DFT results

compound	symmetry	system	method	remark	result	observed
CoFe6Pt	P4/mmm	-	PET-OMat-S (machine-learned potential)	-	lowest ω_opt(Γ) (< 0 if imaginary) 119.1 1/cm	-
Se2Ta	P63/mmc	-0.75% biaxial strain in the (0001) plane	PBE+D3(BJ)	-	mean density of states in a window of roughly ±0.2 eV centred on EF 0.814 states/eV per atom	-
wurtzite CdTe	P63mc	+0.5% uniaxial strain along [1-100]	Stillinger-Weber (force field)	-	lowest ω_opt(Γ) (< 0 if imaginary) 47.48 1/cm	-
fluorite-type Al2Cu	-	-1% biaxial strain in the (001) plane	PBEsol	doubtful	average in-plane stress (σxx + σyy)/2 (tensile > 0) -1.966 GPa	-
kalininite (Cr2S4Zn)	-	-2.4% biaxial strain in the (001) plane	PBE	-	maximum site-projected spin moment 2.706 μ_B; ΔE vs. the undeformed cell 9.589 meV atom⁻¹; average in-plane stress (σxx + σyy)/2 (tensile > 0) -3.410 GPa	-
Mg2CdZnO4	Pm	+2.25% shear strain between [001] and [010]	HSE06@PBE	-	calculated bandgap 2.73 eV	-
CaO5PbSTi2	Amm2	-	PBE	-	formation energy from the elements -2.45 eV per atom	-
GeO4Zn3	R3m	+1.5% biaxial strain in the (0001) plane	vdW-DF2	-	volume 13.9 A^3/atom	-
MoN6W5	P-6m2	at 20 GPa	LDA	-	calculated bandgap 0.00 eV	-
Sn7Si5	P3m1	-	SevenNet-l3i5 (machine-learned potential)	without LO-TO splitting	ω_max(Γ) 394 1/cm	-
Cd4CuGaO6	P2/m	at 3 GPa	PBEsol	-	maximum first-shell Ga–neighbour separation r_max 1.929 Å; ΔV/V -2.807 %	-
cubic LaAlO3	Pm-3m	-	WC	-	calculated bandgap 3.40 eV	LaAlO3 (amorphous): band gap 5.6 eV
CN5TaV5	P3m1	-	PET-OMAD-S (machine-learned potential)	-	second-order elastic constant C44 182.9 GPa; Poisson's ratio (Hill) 0.279; aggregate compressional wave velocity VP 7.783 km/s; aggregate shear-wave velocity VS 4.310 km/s; Debye temperature derived from elastic moduli 690.2 K	-
SSe3VW	P3m1	-	PBE+D3(BJ)	-	formation energy from the elements -0.71 eV per atom	-
BrCl2K3	P-3m1	+2% biaxial strain in the (0001) plane	PBEsol	-	electron band mass 0.36 m_e	-
F8Mn3Pt	P-42m	-	PET-OMat-S (machine-learned potential)	without LO-TO splitting	ω_max(Γ) 402 1/cm	-
Au2Ag	P63/mmc	-	PBEsol	-	volume 17.1 A^3/atom	-
cubic perovskite BaFeO3	-	-	HSEsol	-	net magnetic moment μ 0.80 μB per atom	saturation moment per atom 0.7 μB (cubic perovskite, powder, in a saturating field, magnetisation)
GeNiPt3Si3	Pm	at 8 GPa	PBE	-	maximum first-shell Ge–neighbour separation r_max 2.747 Å; ΔV/V -4.301 %	-
MnFePd3Pt3	P2/m	on the lattice of MnFePd3Ni3	PBEsol	-	net magnetic moment μ 1.03 μB per atom	-
Al5As6Ga	Pmm2	+3% biaxial strain in the (001) plane, other dimensions held	HSE06@PBE	-	calculated Eg^dir 1.596 eV	-
Cs2PbSe3	C2/m	at 1.5 GPa	PBEsol	-	electron band mass 0.60 m_e	-
AgAu3O2	R-3m	+1.5% biaxial strain in the (0001) plane	PBEsol	-	lowest ω_opt(Γ) (< 0 if imaginary) 53.94 1/cm	-
Cr2Li3Zn3	P4mm	+1.5% biaxial strain in the (001) plane	PBE	-	net magnetic moment μ 0.95 μB per atom	-
Ba2ZrRuO6	Fm-3m	-1% biaxial strain in the (001) plane	SevenNet-0 (machine-learned potential)	-	ΔE vs. the undeformed cell 2.534 meV atom⁻¹; average in-plane stress (σxx + σyy)/2 (tensile > 0) -2.893 GPa	-
Ga3AlN4	Pm	at 15 GPa	HSE06@PBE	-	calculated Eg^dir 4.319 eV	Ga3AlN4 (alloy, P63mc): band gap 3.95 eV (film, 106 nm, 300 K, spectroscopic ellipsometry)
Ni6Si4P	P21/m	-	PBE	-	net magnetic moment μ 0.00 μB per atom	-
hcp Ta	-	-	r2SCAN	-	volume 18.5 A^3/atom	Ta (P-421m): volume 18.41 Å³/atom (diffraction)
TiSi5N8	I-4	at 3 GPa	PET-MAD-S 1.6+D3(BJ) (machine-learned potential)	-	volume 9.8 A^3/atom	-
AgF2Li	P4/mmm	-	SevenNet-0 (machine-learned potential)	-	modulus of rigidity (Hill average) 10.17 GPa; polycrystalline Young's modulus (Hill) 28.71 GPa; second-order elastic constant C11 60.63 GPa; second-order elastic constant C12 45.34 GPa; second-order elastic constant C13 48.30 GPa; second-order elastic constant C33 89.59 GPa	-
CeO6Pb2Ta	R3	-	LDA	doubtful: it includes the strain energy of another functional's geometry	formation energy from the elements -2.46 eV per atom	-
rock-salt PbSe	Fm-3m	-	PBE	without LO-TO splitting	ω_max(Γ) 32 1/cm	zone-centre TO phonon 44 cm⁻¹ (300 K)